LaPdSn in P-62m by TM → calculated Eg 0.0 eV
Pd₃Se₂ (palladium selenide) in R32, No. 155 by MACE-MPA-0 (machine-learned potential) (remark: without LO-TO splitting) → maximum zone-center phonon frequency (no LO-TO splitting) 141 1/cm
In3Ga5P8 in R3m by r²SCAN → lattice parameter along the a axis 3.973 Å, lattice constant c 78.24 Å, density ρ 4.383 g/cm3, nearest-neighbor distance averaged over all atoms 2.392 Å
ZrAs in P63mc by WC → DOS near EF (about ±0.2 eV) 1.728 states/eV per atom, mean Fermi velocity ⟨vF⟩ 1.660 10⁵ m/s
intermetallic Ba₂CuZn in R3m, No. 160, P = 1.5 GPa by MS-PBEl → mean atomic volume 35 Å³ per atom
α-ZnP2 in P43212, +2% biaxial strain in the (001) plane by TASK → calculated Eg 1.9 eV; vs lab value: unstrained ZnP2 (P41212): band gap 2.21 eV (optical spectra)
intermetallic Pt₃Cu in P4/mmm, No. 123, with the lattice vectors of Au₃Cu by WC+SOC → DOS near EF (about ±0.2 eV) 1.490 states/eV per atom, mean Fermi velocity ⟨vF⟩ 2.562 10⁵ m/s
InGa3AlN5 in R3m by HSE → formation energy from the elements -0.5 eV per atom
CsCdZn₃As₃ (cesium cadmium zinc arsenide) in Pmm2, No. 25 by HSE → calculated smallest valence-to-conduction band gap at the same k-point 0.710 eV
CuO in Pnma by rVV10 → DOS near EF (about ±0.4 eV) 0.635 states/eV per atom, highest zone-center phonon frequency of the computed cell 519.4 1/cm
NaAuS₂ (sodium gold sulfide) in P4/mbm, No. 127 by GGA-PBEsol → calculated Eg 0.7 eV
Ti₃HfCN in Amm2, No. 38 by PET-MAD-S 1.6 (machine-learned potential) (remark: without LO-TO splitting) → maximum zone-center phonon frequency (no LO-TO splitting) 646 1/cm